Task: estimate the DFT-LDA result for ordered In₀.₅Ga₀.₅N (#156) (uniaxially strained by +1.5% along [11̄00]) (remark: without LO-TO splitting).
Answer: top zone-centre optical mode 658 cm^-1

Q: What does DFT (PBEsol) give for GaAlP2 (P3m1) (remark: without LO-TO splitting)?
A: The top zone-centre optical mode is 436 cm^-1.

Q: What does AM05 give for ScNbO4 (P-4m2) (remark: without LO-TO splitting)?
A: The top zone-centre optical mode is 653 cm^-1.

Task: estimate the DFT (PBE) result for CuInSTe (#24) (applied [100]–[010] shear of +1.2%).
Answer: mean distance to the closest neighbouring atom 2.471 Å, shortest Te nearest-neighbour distance 2.630 Å and longest Te bond length in the first coordination shell 2.805 Å

Task: estimate the SCAN result for ZrTi₂MoN₄ (#160) (at 4.5 GPa).
Answer: electronic density of states near the Fermi level (within about 0.2 eV) 0.434 states/eV per atom

Task: estimate the DFT (PBEsol) result for CuV₂O₆ (#2) (under biaxial strain of -1.5% in the (010) plane).
Answer: longest V bond length in the first coordination shell 2.011 Å

Q: What does DFT (r2SCAN) give for TaVN₂ (#25) (uniaxially strained by -3% along [100])?
A: The mean atomic volume is 9.5 Å3/atom.

Task: estimate the PET-OMat-S (machine-learned potential) result for TiAl3-type VPt₃ (uniaxially strained by -2% along [110]).
Answer: mean atomic volume 14.8 Å3/atom
Measurements on unstrained VPt3 (I4/mmm) find a volume of 14.58 Å³/atom (diffraction).